{"formula": "rhombohedral Rh2PtCoAl4 intermetallic", "sg": "R-3m, rhombohedral", "xc": "DFT (r2SCAN)", "remark": "without LO-TO splitting", "top zone-centre optical mode [cm^-1]": 340}
{"formula": "tetragonal Cs3AuI2 (cesium gold iodide)", "sg": "I4/mmm, tetragonal", "xc": "DFT (r2SCAN)", "remark": "without LO-TO splitting", "top zone-centre optical mode [cm^-1]": 71}
{"formula": "tetragonal Ga2Se2Te", "sg": "I41md, tetragonal", "case": "(100) plane strained biaxially by +1.5%", "xc": "DFT (PBEsol)", "remark": "without LO-TO splitting", "top zone-centre optical mode [cm^-1]": 280}
{"formula": "WMoSi2C4", "sg": "P3m1", "case": "+2% uniaxial strain along [0001]", "xc": "PET-OMat-S (machine-learned potential)", "remark": "without LO-TO splitting", "top zone-centre optical mode [cm^-1]": 773}
{"formula": "tetragonal Pt2CdGa intermetallic", "sg": "P4/mmm, tetragonal", "xc": "DFT (r2SCAN)", "remark": "without LO-TO splitting", "top zone-centre optical mode [cm^-1]": 213}
{"formula": "Ge5Si3", "sg": "Cm", "case": "+2% biaxial strain in the (010) plane, other dimensions held", "xc": "DFT (r2SCAN)", "remark": "without LO-TO splitting", "top zone-centre optical mode [cm^-1]": 396}
{"formula": "orthorhombic KAg2 intermetallic", "sg": "Imma, orthorhombic", "xc": "PET-OMAD-S (machine-learned potential)", "remark": "without LO-TO splitting", "top zone-centre optical mode [cm^-1]": 142}
{"formula": "tetragonal Y2ZrP3 (yttrium zirconium phosphide)", "sg": "I4/mmm, tetragonal", "xc": "PET-OMat-S (machine-learned potential)", "remark": "without LO-TO splitting", "top zone-centre optical mode [cm^-1]": 323}
{"formula": "hexagonal La2Ni3Ge (lanthanum nickel germanide)", "sg": "P-6m2, hexagonal", "xc": "MACE-MPA-0 (machine-learned potential)", "remark": "without LO-TO splitting", "top zone-centre optical mode [cm^-1]": 213}
{"formula": "α-GeS", "case": "[010], [100] shear strain component = +1.5%", "xc": "rVV10", "remark": "without LO-TO splitting", "top zone-centre optical mode [cm^-1]": 308}
{"formula": "rhombohedral Mg2Zn3S3Se2", "sg": "R3m, rhombohedral", "xc": "DFT (PBEsol)", "remark": "without LO-TO splitting", "top zone-centre optical mode [cm^-1]": 394}
{"formula": "monoclinic InMoO4F", "sg": "C2/m, monoclinic", "case": "under uniaxial strain of +1.5% in the [001] direction", "xc": "DFT (PBEsol)", "remark": "without LO-TO splitting", "top zone-centre optical mode [cm^-1]": 976}
{"formula": "Ag2In2SeSTe2", "sg": "P1", "xc": "hybrid DFT (HSE06)", "remark": "without LO-TO splitting", "top zone-centre optical mode [cm^-1]": 295}
{"formula": "orthorhombic VB (vanadium boride)", "sg": "Pnma, orthorhombic", "xc": "DFT (PBEsol)", "remark": "without LO-TO splitting", "top zone-centre optical mode [cm^-1]": 801}
{"formula": "tetragonal LaMnFeSn2 intermetallic", "sg": "I-4m2, tetragonal", "xc": "PET-OMat-S (machine-learned potential)", "remark": "not the ground state; without LO-TO splitting", "top zone-centre optical mode [cm^-1]": 219}
{"formula": "BaAgZn2", "sg": "R-3m", "xc": "DFT (PBEsol)", "remark": "without LO-TO splitting", "top zone-centre optical mode [cm^-1]": 173}
{"formula": "trigonal Mg3Zn5S5Se3", "sg": "P3m1, trigonal", "xc": "DFT (r2SCAN)", "remark": "without LO-TO splitting", "top zone-centre optical mode [cm^-1]": 414}
{"formula": "tetragonal In5GaS8 (indium gallium sulfide)", "sg": "I-4, tetragonal", "xc": "PET-OMAD-S (machine-learned potential)", "remark": "without LO-TO splitting", "top zone-centre optical mode [cm^-1]": 324}
{"formula": "cubic TiNbAl4 intermetallic", "sg": "F-43m, cubic", "case": "in the LuNbAl4 lattice", "xc": "MACE-MPA-0 (machine-learned potential)", "remark": "without LO-TO splitting", "top zone-centre optical mode [cm^-1]": 377}
{"formula": "tetragonal HfMoCu intermetallic", "sg": "P4/nmm, tetragonal", "xc": "hybrid DFT (HSE06)", "remark": "without LO-TO splitting", "top zone-centre optical mode [cm^-1]": 293}
{"formula": "tetragonal Sc3ZnAl2 intermetallic", "sg": "P4/mmm, tetragonal", "case": "ε_biax = +3% in the (110) plane, all other strains zero", "xc": "DFT (PBEsol)", "remark": "without LO-TO splitting", "top zone-centre optical mode [cm^-1]": 264}
{"formula": "hexagonal AsSeCl", "sg": "P63mc, hexagonal", "xc": "PET-MAD-S 1.6+D3(BJ) (machine-learned potential)", "remark": "without LO-TO splitting", "top zone-centre optical mode [cm^-1]": 293}
{"formula": "cubic Sc2IrCu intermetallic", "sg": "Fm-3m, cubic", "case": "(110) plane strained biaxially by +1.6%", "xc": "hybrid DFT (HSE06)", "remark": "without LO-TO splitting", "top zone-centre optical mode [cm^-1]": 274}
{"formula": "MgAg2Al2", "sg": "C2/m", "case": "+2.4% biaxial strain in the (001) plane", "xc": "PET-MAD-S 1.6 (machine-learned potential)", "remark": "without LO-TO splitting", "top zone-centre optical mode [cm^-1]": 312}
{"formula": "orthorhombic InAlAsP", "sg": "P2221, orthorhombic", "xc": "DFT (r2SCAN)", "remark": "without LO-TO splitting", "top zone-centre optical mode [cm^-1]": 392}
{"formula": "cubic KTaO3 (potassium tantalum oxide)", "sg": "Pm-3m, cubic", "case": "under uniaxial strain of -1% in the [111] direction", "xc": "DFT (r2SCAN)", "remark": "without LO-TO splitting", "top zone-centre optical mode [cm^-1]": 540, "measured": "unstrained KTaO3 (Pm-3m): highest zone-centre phonon = 543 cm⁻¹ (powder, 300 K, infrared reflectivity)"}
{"formula": "orthorhombic InAuSb2 (indium gold antimonide)", "sg": "Pmm2, orthorhombic", "xc": "DFT (PBEsol)", "remark": "doubtful: the cells may differ in a second way, such as a distortion that only some of them made, so their differences needn't come from the stated change; without LO-TO splitting", "top zone-centre optical mode [cm^-1]": 147}
{"formula": "tetragonal HfMnGa intermetallic", "sg": "I4mm, tetragonal", "xc": "hybrid DFT (HSE06)", "remark": "without LO-TO splitting", "top zone-centre optical mode [cm^-1]": 238}
{"formula": "TiO2(B)", "sg": "C2/m", "xc": "DFT (r2SCAN)", "remark": "without LO-TO splitting", "top zone-centre optical mode [cm^-1]": 851, "measured": "TiO2 (C2/m): highest zone-centre phonon = 857 cm⁻¹ (nanostructure, Raman spectroscopy)"}
{"formula": "cubic Ta3NbCo4Ge4 (tantalum niobium cobalt germanide)", "sg": "P-43m, cubic", "case": "under uniaxial strain of +1% in the [110] direction", "xc": "DFT (r2SCAN)", "remark": "without LO-TO splitting", "top zone-centre optical mode [cm^-1]": 318}
{"formula": "AuAg2Sn", "sg": "P3m1", "xc": "DFT (PBEsol)", "remark": "without LO-TO splitting", "top zone-centre optical mode [cm^-1]": 162}
{"formula": "Cd5SSe3Te", "sg": "R3m", "xc": "DFT (PBEsol)", "remark": "without LO-TO splitting", "top zone-centre optical mode [cm^-1]": 273}